Simulation summary

Task: estimate the DFT-PBE result for the (100) surface of W3Ge2Si4 in C2/m (11.8 Å film).
Answer: work function 4.55 eV

Q: What does DFT-PBE give for a neutral tellurium-site vacancy (next to 3 Sc) in a sheet of BiSSc₃Se₂Te₃ (simulation box of 20 atoms) (remark: doubtful)?
A: The work function is 4.57 eV.

Q: What does DFT-r2SCAN give for a Cu₃Sn(0001) slab in P6₃/mmc, No. 194 (t_film = 8.5 Å)?
A: The work function is 4.51 eV.

Q: What does optB88-vdW give for a freestanding sheet of SSeTi in P3m1, No. 156 (1 layer thick) (remark: doubtful)?
A: The work function is 5.69 eV.

Q: What does DFT-r2SCAN give for a PdSeTe(0 1 0) slab in P2₁/c, No. 14 (t_film = 6.4 Å)?
A: The work function is 5.13 eV.

Q: What does DFT-r2SCAN give for a B20 CoGe(0 0 1) slab (t_film = 9.3 Å)?
A: The work function is 4.52 eV.

Task: estimate the PBE+rVV10L result for a FePdSi₂Zr(1 0 0) slab in I4̄m2, No. 119 (t_film = 5.8 Å) (remark: doubtful).
Answer: work function 4.48 eV

Task: estimate the optB88-vdW result for a Ge₂Ta(0001) slab in P6₂22, No. 180 (t_film = 13.6 Å).
Answer: work function 4.54 eV

Q: What does DFT-PBEsol give for a delafossite CoO₂Pd(112̄0) slab (t_film = 5.6 Å)?
A: The work function is 4.80 eV.
Measurements on CoO2Pd (R-3m) find a work function of 7.8 eV (single crystal, (0001) face, scanning tunnelling microscopy).

Task: estimate the DFT-PBE result for a (111)-oriented film of Ir₃Sc (~9 Å thick).
Answer: work function 4.52 eV

Q: What does DFT-PBE give for a CGeSi₄(0 1 0) slab in Imm2, No. 44 (t_film = 7.3 Å)?
A: The work function is 4.74 eV.

Q: What does DFT-PBE give for a neutral phosphorus-site vacancy in a sheet of BrMoP (simulation box of 36 atoms) (remark: doubtful)?
A: The work function is 3.47 eV.